First-principles data

At the PET-MAD-S 1.6 (machine-learned potential) level, the ordered Mg0.2Zn0.8S (11-20) surface (space group R3m) (5.7 Å slab) shows a surface formation energy of 0.60 J m-2. According to PBE, a slab cut parallel to the (110) plane of CoHf (about 9 Å thick, with tin in place of the outermost hafnium) has a DOS near EF (about ±0.2 eV) of 0.719 states/eV per atom. According to PBEsol, Li2AlGaTe4 (space group I-4) has an E_form of -0.62 eV/atom. According to HSE06, a slab cut parallel to the (010) plane of ordered Sc0.5In0.5N (parent-cubic {110} orientation, with a thickness of about 8 Å) has a calculated lowest direct bandgap of 0.649 eV. According to r²SCAN+D3(BJ), the (110) surface of LaSO (space group Cmce) (10.7 Å film) has a surface formation energy of 1.16 J m-2. According to PBEsol, Sb substituting for Te in Cd2SeTe (space group R3m) (under -2.4% of biaxial strain in the (0001) plane ({111} on the underlying cubic axes), 1 in 7) has a lattice parameter along the a axis of 4.343 Å, a ⟨d⟩ from the doped site to its 4 NNs of 2.711 Å and a relative variation of the volume per atom of 0.362 %. According to optB86b-vdW, a chlorine-for-tellurium substitution in ThGeTe (space group I4/mmm) (1 of 10 replaced) (remark: doubtful: it includes the strain energy of another functional's geometry) has a substitutional energy of -0.87 eV. According to MACE-MPA-0 (machine-learned potential), the A-type La2O3 (0001) surface (18.6 Å slab) has a surface formation energy of 0.66 J m-2. At the PET-OMAD-S (machine-learned potential) level, a palladium-for-silver substitution (next to 12 Ag) in Ag3Cu2In (space group P-6m2) (1 of 12 replaced) shows a substitutional energy of -0.17 eV. According to rev-vdW-DF2, CoNi2Cl5Br (space group Cm) has a cell volume per atom of 20.3 Å³ per atom. At the optB88-vdW level, Na2TaNbO6 (space group P4/m) (remark: doubtful: it includes the strain energy of another functional's geometry) shows an E_form of -2.81 eV/atom. According to HSE06@PBE, the (11-20) surface of HfSiC2 (space group R3m) (8.2 Å film) has an ionization potential of 4.18 eV. According to PET-OMAD-S (machine-learned potential), a 2D form of TiS3 (space group P21/m) (1 layer thick) (remark: doubtful: it includes the strain energy of another functional's geometry) has an E_form of -1.08 eV/atom. According to PET-OMat-S (machine-learned potential), Bi substituting for Se (site 2 of 4) in AgFeGa4Se8 (space group P1) (1 in 16) has a substitutional energy of 1.20 eV. At the WC level, the CsCl-type ScAl (1 1 0) surface (16.6 Å slab) shows an E_vac − EF of 3.75 eV. According to PW91, the Ba2LaNbO6 (0 1 0) surface (space group C2/m) (12.3 Å slab) has an EA of 2.55 eV. At the PET-OMat-S (machine-learned potential) level, ordered In0.5Ga0.5As0.25P0.75 (space group Fmm2) shows a cell volume per atom of 24.3 Å³ per atom. At the PBE+D3(BJ) level, a 2D form of GeP (space group C2/m) (1 layer thick) shows a calculated lowest direct bandgap of 1.762 eV. When bulk GeP (C2/m) is measured, the band gap is 0.9 eV. According to LDA, a neutral H vacancy in NaLiSiH6 (space group F-43m) (36-atom cell) (remark: doubtful: the moment doesn't fit the electron count, so bands are partly filled on this k-mesh) has a total spin moment ms of the cell of 0.726 μB and a highest spin moment of any atom of 0.024 μB. At the HSE06@PBE level, vacancy-ordered double perovskite Cs2SnCl6 (space group Fm-3m) shows a calculated energy band gap of 4.00 eV. Experimentally, it has an optical gap of 4.89 eV (powder, diffuse reflectance). At the HSE06@PBE level, the ordered CdS0.5Se0.5 (11-20) surface (space group P3m1) (8.4 Å slab) shows an ionization potential of 6.58 eV. According to LDA, the (010) surface of CdZnSe2 (space group Cm) (10.3 Å film) has a calculated lowest direct bandgap of 1.664 eV. Measurements on bulk CdZnSe2 (alloy, F-43m) find a band gap of 2.1 eV (experimental value quoted from Adachi's 2009 compilation). At the vdW-DF-C09 level, an aluminum-for-tin substitution in alpha-SnO (space group P4/nmm) (1-in-16 doping, with -0.75% equibiaxial strain parallel to (001)) shows a DOS near EF (about ±0.4 eV) of 0.088 states/eV per atom. At the LDA level, a silicon-for-gallium substitution in ordered In0.75Ga0.25Se0.75S0.25 (space group P3m1) (1 of 4 replaced) (remark: doubtful: it includes the strain energy of another functional's geometry) shows a substitutional energy of 1.49 eV.